DFT results

| Compound | Symmetry | System | measured | Functional | Volume per atom [Å3/atom] |
|---|---|---|---|---|---|
| Zr$_{3}$Pt$_{4}$As$_{4}$ | No. 121 | - | - | r2SCAN+D3(BJ) | 20.5 |
| Ga$_{2}$BN$_{3}$ | No. 44 | - | - | WC | 9.4 |
| MgCd$_{2}$HgS$_{4}$ | No. 121 | +0.8% uniaxial strain along [100] | - | MACE-MPA-0 (machine-learned potential) | 25.7 |
| LuIrAl | P-62m | - | - | r²SCAN | 18.2 |
| LaWO$_{4}$ | No. 65 | - | - | r²SCAN | 14.5 |
| YbI$_{2}$ | No. 58 | - | - | MACE-MPA-0 (machine-learned potential) | 41.3 |
| SiSe$_{2}$ | No. 122 | - | SiSe2 (Ibam): volume 28.28 Å³/atom (diffraction) | r2SCAN+D3(BJ) | 25.4 |
| NiGe | No. 12 | - | NiGe (Pnma): volume 13.40 Å³/atom (diffraction) | HSE06 | 13.2 |
| C$_{4}$H$_{7}$BrINTe$_{2}$ | No. 9 | at 9 GPa | - | HSE06 | 12.1 |
| COS | R3m | at 2 GPa | - | PET-OMat-S+D3(BJ) (machine-learned potential) | 17.8 |
| HgZnSSe | No. 160 | +3% biaxial strain in the (0001) plane | - | r²SCAN | 25.1 |
| YBiO2Te | P21/m | - | - | PBEsol | 20.8 |
| GaB$_{2}$N$_{2}$As | No. 42 | - | - | rev-vdW-DF2 | 12.4 |
| K2ZnH4 | I4/mmm | - | - | SevenNet-0 (machine-learned potential) | 14.6 |
| CdZn$_{4}$Se$_{3}$Te$_{2}$ | No. 8 | - | - | MACE-MPA-0 (machine-learned potential) | 27.2 |
| FeCo$_{3}$Ni$_{3}$ | No. 176 | - | - | EAM (force field) | 11.1 |